{"compound": "CaLaCo₂N₂", "space_group": "P4̄m2", "method": "DFT-r2SCAN", "density [g/cm³]": 5.75, "cohesive energy [eV/atom]": 4.94, "states at Fermi level [per eV per atom]": 0.507}
{"compound": "Cs2TeBrClF4", "space_group": "C2/c", "method": "DFT-r2SCAN", "density [g/cm³]": 3.84, "energy above competing phases [meV/atom]": 32, "cohesive energy [eV/atom]": 3.32}
{"compound": "CsGa₃Th₃Te₃", "space_group": "P3̄1m", "method": "DFT-HSE06", "calculated band gap [eV]": 0.00}
{"compound": "NaRh₅P₃", "space_group": "Cmcm", "method": "DFT-r2SCAN", "shear modulus [GPa]": 38, "Young's modulus [GPa]": 105}
{"compound": "Hg₃(BF₄)AsTe", "space_group": "P3m1", "method": "r2SCAN+rVV10", "bulk modulus [GPa]": 20}
{"compound": "TaVAl2B8", "space_group": "Pmma", "system": "pH: 7", "method": "a Pourbaix diagram (r2SCAN, with tabulated energies of ions and oxides)", "driving force to decompose in water at pH 7 and 0 V [eV per atom]": 2.90, "share of its atoms other than O and H that dissolve or leave as gas at pH 7 and 0 V [%]": 67, "volume of the solids with oxygen that it turns into at pH 7 and 0 V, over its own": 1.6}
{"compound": "ordered In₁.₅Ga₀.₅O₃", "space_group": "Pna2₁", "system": "(011) surface plane", "method": "DFT-r2SCAN", "remark": "may be polar", "surface energy [J/m²]": 1.22}
{"compound": "Cs₂Th₂As₃", "space_group": "R3̄m", "method": "r2SCAN+rVV10", "net moment [μB per atom]": 0.00}